Simulation summary

[DFT-r2SCAN] Cd2Ge3O8 [No. 12]: ε_elec from r2SCAN = 3.85
[perturbation theory (r2SCAN)] Li2MgH4 [No. 65], temperature: 600, bands: hse06, carriers: holes, doping: 21: electronic contribution to the dielectric constant as entered in AMSET = 3.3
[linear response in PBEsol] Cu2ZrGa [No. 225]: electron-phonon coupling parameter λ_el-ph = 0.48
[DFT-r2SCAN] Ba(ClO3)2·H2O [No. 15]: volume per atom = 13.7 Å³ per atom [observed: volume 13.44 Å³/atom (diffraction)]
[r2SCAN+rVV10] Cs2AgAsBr6 [No. 225]: maximum eigenvalue of the hole effective-mass tensor = 0.37 m_0, splitting between the top two valence bands at the VBM = 0.87 eV, minimum interband spacing to the next-higher band over near-edge electron states = 2.30 eV, minimum energy spacing between the highest and second-highest valence bands near the band edge = 0.77 eV, max(m_e*, m_h*) over all directions = 0.37 m_0, max(m*_DOS,e, m*_DOS,h) = 1.02 m_0
[r2SCAN+rVV10] Y6B7F6 [No. 38]: volumetric mass density = 4.76 g/cm^3, signed distance to the hull of all other phases (positive above) = 39 meV atom⁻¹, cohesion energy = 6.21 eV per atom, DOS at the Fermi level = 0.22 per eV per atom
[r2SCAN, of the electrons alone, at long wavelengths] CaInAlS4 [I-4]: real part of the refractive index = 2.213, linear birefringence = 0.107
[RPBE] RhSn2 [No. 140], compare: structure: volume V from the Hammer–Hansen–Nørskov functional (RPBE) = 20.71 Å³ per atom, RPBE formation energy = -0.345 eV per atom [observed: volume 19.25 Å³/atom (diffraction)]
[r2SCAN+rVV10] MgCrO4·5H2O [No. 2]: net magnetic moment μ = 0.00 μ_B/atom
[DFT-r2SCAN] RbK2TbCl6 [No. 146]: static k value = 5.6
[DFT-HSE06] BiHg2BeF7 [No. 9]: E_f = -2.25 eV per atom
[r2SCAN+rVV10] Y3Si3F2 [Cmcm]: ħω_p (largest principal component) = 3.89 eV, ω_p,mid/ω_p,min = 5.0
[DFT-r2SCAN] CsSbO2 [No. 57]: E_f = -1.62 eV per atom
[DFT-r2SCAN] byströmite (magnesium antimonate): ε_elec from r2SCAN = 3.82
[DFT-r2SCAN] CaMgPd [No. 62]: volumetric mass density = 4.23 g/cm^3, signed distance to the hull of all other phases (positive above) = -23 meV atom⁻¹, cohesion energy = 3.23 eV per atom, DOS at the Fermi level = 0.40 per eV per atom
[DFT-r2SCAN] monoclinic NaSbS2 [C2/c]: m*_DOS,e = 2.176 m_0, electron effective mass in the lightest direction = 0.268 m_0, heaviest principal electron mass = 6.501 m_0, vertical energy gap from the conduction band edge to the next band up = 0.07 eV, hole density-of-states effective mass = 0.466 m_0, minimum eigenvalue of the hole effective-mass tensor = 0.313 m_0
[DFT-r2SCAN] Ba2LaAsO6 [Fm-3m] (remark: without LO-TO splitting): top zone-centre optical mode = 737 cm-1
[DFT-HSE06] BiI2Br [No. 12]: calculated energy gap = 2.40 eV
[a learned potential, harmonic, on a structure that the potential relaxed and DFT didn't] CsLa2CuSe4 [No. 63], element: Cu: MLIP-predicted lowest ω_opt(Γ) (< 0 if imaginary) = 32 cm-1, highest Γ-point phonon frequency without LO-TO splitting (machine-learning potential) = 211 cm-1, lowest vibrational wavenumber among modes that double the unit cell (machine-learned force field, negative when imaginary) = 20 cm-1, imaginary soft-mode frequency from an ML potential (most negative value, 0 if none) = 0 cm-1, upper limit of the phonon spectrum predicted by an ML potential = 226 cm-1, average phonon frequency from a machine-learning interatomic potential = 116 cm-1
[DFT-r2SCAN] TlVO2F2 [No. 38]: calculated energy gap = 2.25 eV
[DFT-HSE06] α-lead orthovanadate: calculated energy gap = 4.08 eV
[DFT-r2SCAN] ScMoC2 [P63/m]: net magnetic moment μ = 0.00 μ_B/atom
[DFT-r2SCAN] K2Bi2Ta2WO12 [R-3]: volumetric mass density = 8.46 g/cm^3, signed distance to the hull of all other phases (positive above) = 106 meV atom⁻¹, cohesion energy = 5.67 eV per atom
[DFT-r2SCAN] ZrO2 [P42/nmc]: bulk modulus K = 189 GPa [observed: ZrO2 (P21/c): bulk modulus 187 GPa (single crystal, average of single-crystal elastic constants from Brillouin scattering)]
[DFT-HSE06] LiSrAs [No. 194]: calculated min. direct gap = 1.95 eV
[PBE0] lanthanum niobate [No. 88]: net magnetic moment μ = 0.00 μ_B/atom
[DFT-r2SCAN] CaPd3PbS2 [No. 166]: net magnetic moment μ = 0.00 μ_B/atom
[DFT-PBE] LiMgIn4 [No. 123]: E_f = -0.13 eV per atom
[DFT-r2SCAN] MgZn3O4 [No. 156]: electron effective mass m* = 0.26 m_0
[r2SCAN+rVV10] β′-molybdenum trioxide [No. 14]: E_f = -2.09 eV per atom [observed: MoO3 (orthorhombic MoO3 type, Pnma): formation enthalpy -180.3 kcal/mol, or -1.955 eV/atom (298 K)]
[DFT-PBEsol] Sc2TcPt [No. 225]: net magnetic moment μ = 0.00 μ_B/atom
[DFT-PBE] Y3MgN [No. 221]: net magnetic moment μ = 0.00 μ_B/atom